Simulation summary

crystal & symmetry & case & expt. & functional & result \\
\hline
Al2Zn2HgNb2Si2 & Cmcm, No. 63 & - & - & r2SCAN meta-GGA & mean atomic volume 16.2 A^3/atom \\
LaTiO2N & Pna21 & (110) surface & - & r2SCAN meta-GGA & surface formation energy 1.58 J/m² \\
Mn2VLa & P2/c, No. 13 & - & - & r2SCAN meta-GGA & mass per unit volume 6.08 g/cm³; formation energy ΔE_cp relative to the most competing phases 32 meV/atom; E_coh per atom 3.85 eV atom⁻¹; N(E_F) 0.51 per eV per atom \\
Bi3RhCa3 & Immm, No. 71 & - & - & r2SCAN+rVV10 & heat of formation -0.81 eV atom⁻¹ \\
Mg3BiO5 & P1, No. 1 & - & - & r2SCAN+rVV10 & heat of formation -2.31 eV atom⁻¹ \\
Sb2B3N3TeBr & P321 & - & - & HSE06 hybrid DFT & computed band gap 1.02 eV \\
Sc7Zr2S11 & C2/m & - & - & r2SCAN+rVV10 & incompressibility 93 GPa \\
GaRuYSb3 & P4/nmm, No. 129 & - & - & r2SCAN+rVV10 & mean atomic volume 23.4 A^3/atom \\
Mn20Li7O40 & Cm, No. 8 & element: Li & - & r2SCANh & average binding energy per Li atom 4.28 eV; mean deinsertion voltage from the starting composition to the Li-free host 4.28 V; ΔV/V_0 on Li insertion (V_0 = volume of the Li-free host) 5.6 %; ΔE vs. competing phases (all Li extracted) 137 meV/atom; computed E_g (Li fully extracted) 1.60 eV \\
MoTl2O6 & C2/c, No. 15 & - & - & r2SCAN meta-GGA & heat of formation -1.36 eV atom⁻¹ \\
V4Cr2AlN7 & R-3m, No. 166 & no spin & - & r2SCAN meta-GGA & mass per unit volume 6.16 g/cm³; E_coh per atom 5.51 eV atom⁻¹; N(E_F) 0.472 per eV per atom \\
CdAl2GeP4 & I-4 & - & - & HSE06 hybrid DFT & computed lowest direct bandgap 1.96 eV \\
Mn3CaNa2Si6O18 & P1, No. 1 & - & - & PBEsol+DMFT at 600 K & share of the density of states projected onto magnetic ions at the poorer gap edge in dynamical mean-field theory (0 if there is no gap or a wide band sets it) 51 % \\
MoGa2BaS6 & P21, No. 4 & - & - & r2SCAN meta-GGA & heat of formation -1.22 eV atom⁻¹ \\
tetragonal tungsten bronze Nb5Ba3O15 & - & - & - & r2SCAN+DMFT at 600 K, paramagnetic & effective mass enhancement from dynamical mean-field theory 1.09; DMFT Sommerfeld coefficient per mole of formula units 7.6 mJ/(mol K²); maximum instantaneous local moment along a single axis (DMFT) 1.36 μ_B; largest long-lived local moment along one axis in paramagnetic DMFT 0.07 μ_B; DMFT-calculated electronic gap of the paramagnet 0.0 eV \\
WGaSi & P6122 & - & - & r2SCAN meta-GGA & heat of formation -0.11 eV atom⁻¹ \\
Rb3AsTeS3 & Pnma, No. 62 & - & - & HSE06 hybrid DFT & heat of formation -0.91 eV atom⁻¹ \\
L21 AlTiCu2 & - & - & - & r2SCAN meta-GGA & modulus of rigidity (G) 67 GPa; E 175 GPa \\
Fe8CoCu3O16 & Pmna, No. 53 & - & - & r2SCAN meta-GGA & mass per unit volume 5.40 g/cm³; formation energy ΔE_cp relative to the most competing phases 67 meV/atom; E_coh per atom 4.95 eV atom⁻¹ \\
NiYAs & P63/mmc, No. 194 & - & - & r2SCAN meta-GGA & heat of formation -1.16 eV atom⁻¹ \\
Ti4Mg11O16 & C2, No. 5 & - & - & r2SCAN+U & incompressibility 167 GPa \\
Rh2Co & Pnma, No. 62 & - & - & r2SCAN meta-GGA & incompressibility 239 GPa \\
CrVO4-type AlPO4 & - & - & bulk modulus = 118 GPa & r2SCAN meta-GGA & incompressibility 89 GPa \\
ErOHSe & P21/c, No. 14 & - & - & r2SCAN+rVV10 & heat of formation -2.22 eV atom⁻¹ \\